PBE gives Al₂B₆Mn (#166) a ρ of 3.960 g/cm3, a mean nearest-neighbor separation of 1.913 Å, an a-axis lattice constant of 5.141 Å, a cell parameter along the c axis of 9.551 Å and a mean bond length between the Mn site and its 12 nearest neighbours of 2.337 Å.

PBE predicts that W (+1.5% biaxial strain parallel to (110), zero out-of-plane strain) has an electronic density of states near the Fermi level (within about 0.2 eV) of 0.458 states/eV per atom, an average band velocity magnitude at EF of 7.759 10⁵ m/s, an energy difference ΔE with respect to the unstrained lattice of 13.61 meV/atom and an average in-plane stress (tensile positive) of 9.863 GPa.

PBEsol+D3(BJ) gives ordered InTe₀.₅S₀.₅ (#166) an electronic density of states near the Fermi level (within about 0.2 eV) of 0.471 states/eV per atom and an average band velocity magnitude at EF of 7.509 10⁵ m/s.

PET-MAD-S 1.6 (machine-learned potential) predicts that CuS₂Y (#122) has a modulus of rigidity (Hill average) of 7.97 GPa, a Hill-averaged Young's modulus of 22.99 GPa, an elastic stiffness constant C11 of 69.46 GPa, an elastic stiffness constant C12 of 62.94 GPa, an elastic stiffness constant C13 of 63.04 GPa and an elastic stiffness constant C33 of 95.05 GPa.

r2SCAN gives a freestanding sheet of PTe₂Ti₂ a theoretical Eg of 0.00 eV.

PBE predicts that IrCu2 (P-3m1) (-4.5% biaxial strain in the (0001) plane, other dimensions held) (remark: without LO-TO splitting) has a highest Γ-point phonon frequency of 273 cm-1.

LAK gives spinel CdGa₂O₄ a CBM effective mass of 0.24 m_0.

PBEsol predicts that VWC2 (P-6m2) (+6.75% shear strain between [1-100] and [0001]) has a total DOS at the Fermi energy of 0.537 states/eV per atom, an average band velocity magnitude at EF of 4.652 10⁵ m/s, an energy difference ΔE with respect to the unstrained lattice of 21.09 meV/atom and a shear stress of 8.794 GPa.

r2SCAN predicts that Ge₄Mo₃Si₄V (#44) (+2.4% equibiaxial strain in (001)) has a cell volume per atom of 14.6 Å³/atom.

SevenNet-0+D3(BJ) (machine-learned potential) gives Cd2MnZnTe4 (Cm) (+1% uniaxial strain along [100]) a cell volume per atom of 31.8 Å³/atom.

HSE03 predicts that KNaNb₂O₆ (#160) (+2.4% shear, axes [0001] and [11̄00]) has a theoretical Eg of 3.41 eV.

Experiment gives Ti (P63/mmc) a volume of 17.66 Å³/atom (diffraction). PET-OMat-S (machine-learned potential) predicts that Ti (Fm-3m) has a cell volume per atom of 17.2 Å³/atom.

PBE+D3(BJ) predicts that Cd₇SSe₆ (#44) has a CBM effective mass of 0.07 m_0.

LAK gives GePt₃Si₃Zr (#6) (-2% equibiaxial strain in (001)) an electronic density of states near the Fermi level (within about 0.2 eV) of 0.434 states/eV per atom.

PBE gives MoSi₆Ta₂ (#21) a ρ of 8.077 g/cm3, a mean nearest-neighbor separation of 2.564 Å, an a-axis lattice constant of 4.731 Å, a b lattice parameter of 8.292 Å, a cell parameter along the c axis of 6.565 Å and a mean bond length between the Mo site and its 10 nearest neighbours of 2.678 Å.

PET-OMAD-S+D3(BJ) (machine-learned potential) gives C₈HfSi₇ (#6) a modulus of rigidity (Hill average) of 125.3 GPa, a Hill-averaged Young's modulus of 312.2 GPa, a ν_VRH of 0.246, a polycrystalline longitudinal elastic wave velocity vl of 9.065 km s⁻¹, a polycrystalline transverse sound velocity of 5.260 km s⁻¹ and a Debye temperature from elastic wave velocities of 786.2 K.

PBE predicts that As₄Li₄NiPd (#12) (+1% equibiaxial strain in (001)) has an electronic density of states near the Fermi level (within about 0.2 eV) of 0.197 states/eV per atom.

Experiment gives unstrained Ca2RuO4 (S-Pbca (insulating)) an ordered moment of 1.3 μB (for Ru, neutron powder diffraction). r2SCAN gives Ca2RuO4 (Cmce) (+1% biaxial strain in the (001) plane) an electronic density of states near the Fermi level (within about 0.4 eV) of 0.214 states/eV per atom, a spin polarization near the Fermi level of -79.04 %, a maximum spin magnetic moment on a single atom of 1.452 μ_B, an energy difference ΔE with respect to the unstrained lattice of 1.611 meV/atom and an average in-plane stress (tensile positive) of 2.200 GPa.

r2SCAN gives CuGaW2O8 (C2/c) (-2% biaxial strain in the (100) plane) a CBM effective mass of 1.74 m_0.

MACE-MPA-0 (machine-learned potential) gives SrCN2 (R-3m) (on the lattice of CaCN2) a wavenumber of the lowest-lying optical phonon at the Brillouin zone centre (negative if imaginary) of 253.5 cm-1.

r2SCAN+rVV10 predicts that Ge2Sc2Te5 (P-3m1) has a cell volume per atom of 28.5 Å³/atom.

r2SCAN predicts that Ta2VMoC2 (P3m1) has an E_form of -0.53 eV per atom.

PBE gives Ga₄MgO₈Zn (#216) an E_form of -1.95 eV per atom.

Measurements on Pr (P63/mmc) find a volume of 34.56 Å³/atom (diffraction). PBEsol predicts that Pr (Fm-3m) has a cell volume per atom of 22.7 Å³/atom.